DFT results

## tetragonal AgIn$_{2}$AsSe$_{2}$ (I$\bar{4}$m2)
optB88-vdW results
average volume per atom: 28.9 Å³/atom

## C6H8O2 (C2/c), at 8 GPa
r2SCAN+D3(BJ) results
unit cell dimension a: 18.71 Å
b-axis lattice constant: 3.339 Å
c: 13.90 Å
crystallographic density D$_{x}$: 1.739 g/cm³
mean NN distance: 1.094 Å
distance from hydrogen to the closest atom in its first coordination shell: 1.028 Å
experiment: C6H8O2 (C2/c): a = 20.01, b = 4.02, c = 15.82 Å (X-ray rotation and precession photographs, on the paper's own axes)

## orthorhombic Mg$_{2}$AsN$_{3}$ (Cmc2$_{1}$)
HSE06 results
lowest photon energy hν with α ≥ 10 μm⁻¹: 5.508 eV
reflectivity R(λ = 589 nm): 11.85 %
refractive index at a wavelength of 589 nm: 2.050
k (589 nm): 0.000
refractive index at a wavelength of 193 nm: 2.632
k (193 nm): 0.618

## Hg4Se3Te (R3m), -2% biaxial strain in the (0001) plane
PBEsol results
strain-induced change in total energy: 6.110 meV atom⁻¹
avg. in-plane stress (+ = tension): -1.609 GPa